## AlPSe3 (space group R3), freestanding sheet, 2 ML
r2SCAN+D3(BJ) results
cleavage energy Ecl: 0.34 J m-2

## MgLaRu2Ge2 (space group P4mm), Ag_{Ru} center, 1 out of 8
r²SCAN results
lattice parameter along the a axis: 4.276 Å
unit cell dimension c: 6.585 Å
mean dopant–neighbour distance over the 4 closest atoms: 2.640 Å
relative change in mean atomic volume: 0.567 %

## Fe5Ni6Cu (010) surface (space group Cmmm), 15.8 Å thin film
EAM (force field) results
surface energy per unit area: 1.75 J m-2

## Y2Pt4InGa3 (space group P-4m2)
r2SCAN+SOC results
density of electronic states g(E) within roughly 0.4 eV on either side of the Fermi level: 0.458 states/eV per atom

## SrCaSi4 (space group I-4m2)
r2SCAN+SOC results
remark: doubtful: it includes the strain energy of another functional's geometry
formation energy from the elements: -0.40 eV per atom

## Rh2BiTe3 (space group P-3), Se_{Te} center, 1 out of 18
r²SCAN results
remark: doubtful: the k-mesh, or the interpolation on it, may be too coarse
lattice parameter along the a axis: 7.754 Å
unit cell dimension c: 5.791 Å
relative change in mean atomic volume: 0.420 %

## antifluorite Li2O
PBEsol+D3(BJ) results
calculated bandgap energy: 4.92 eV
lab value: band gap = 8.0 eV

## Ti2Co7 (space group Fmmm)
SevenNet-l3i5 (machine-learned potential) results
average volume per atom: 12.0 Å3/atom